Simulation summary

HSE06@PBE predicts that InAl3O6 in Cm (-1% biaxial strain in the (001) plane) has a calculated smallest direct gap of 5.072 eV. LDA predicts that Sc2Ge2Te5 in P-3m1, no. 164 has a m_e* of 0.49 mₑ. PBE predicts that Ti3Ru2Al3 in Pmm2, no. 25 (-1.6% axial strain in the [100] direction) has a net magnetic moment μ of 0.0 Bohr magnetons per atom. GW (G0W0 from PBE) gives ordered AlAs0.5Sb0.5 in P3m1, no. 156 a calculated band gap of 1.0 eV. PBE predicts that Pb2PtMoH12 in C2/m (remark: doubtful) has a largest on-site spin moment of 1.894 μB. PBEsol predicts that CuSn4P3 in P-6m2 (at 1 GPa) has an atomic volume of 21 Å3/atom. MACE-MPA-0 (machine-learned potential) gives ordered NiGe0.5Si0.5 in P21, no. 4 a frequency of the lowest Γ-point optical mode (negative values denote imaginary frequencies) of 113.0 1/cm. PET-MAD-S 1.6 (machine-learned potential) gives NaBiS2 in R-3m, no. 166 (+1% axial strain in the [11-20] direction) an atomic volume of 24 Å3/atom. PBEsol predicts that double perovskite Cs2CuBiCl6 in Fm-3m has a lattice parameter a of 10.37 Å, a crystal density of 4.480 g/cm^3, an avg. NN distance r_NN of 2.730 Å, a shortest Cl–X distance (X in the first shell) of 2.464 Å and a maximum distance from Cl to its first-shell neighbors of 2.718 Å. PBEsol gives CsCl-type CsI in Pm-3m, no. 221 (-3.6% (110) biaxial strain) an E_strained − E_unstrained of 11.63 meV per atom and a direction-averaged in-plane stress σ_ip (positive for tension) of -1.246 GPa. When Rh2FeSn (tetragonally distorted Heusler, I4/mmm) is measured, the saturation moment per atom is 0.76 μB (from low-field study). PBEsol predicts that full-Heusler Rh2FeSn in Fm-3m, no. 225 has a net magnetic moment μ of 0.9 Bohr magnetons per atom. EAM (force field) gives PtPdCo4 in R-3m, no. 166 an atomic volume of 13 Å3/atom. PET-OMat-S (machine-learned potential) gives Ni2PtPd in I4/mmm, no. 139 an elastic stiffness c44 of 109.5 GPa, a VRH Poisson's ratio of 0.327, a polycrystalline longitudinal elastic wave velocity v_l of 4.752 km s⁻¹, a shear sound speed (polycrystalline) of 2.407 km s⁻¹ and a Debye temperature from elastic constants of 339.6 K. PBE+D3(BJ) gives Al4AsP3 in P-43m a directionally averaged hole effective mass (harmonic mean) of 0.321 mₑ, a VRH shear modulus G of 47.11 GPa, a VRH Young's modulus of 118.9 GPa, an elastic stiffness c11 of 125.6 GPa and an elastic stiffness c12 of 62.20 GPa. In experiments on unstrained Ag5PS4Cl2 (Amm2), the volume is 21.53 Å³/atom (diffraction). PET-OMat-S (machine-learned potential) gives Ag5PS4Cl2 in Amm2, no. 38 (-1.6% (010) biaxial strain) an atomic volume of 22 Å3/atom. r2SCAN predicts that ScGaP2O8 in P-4, no. 81 has an atomic volume of 17 Å3/atom.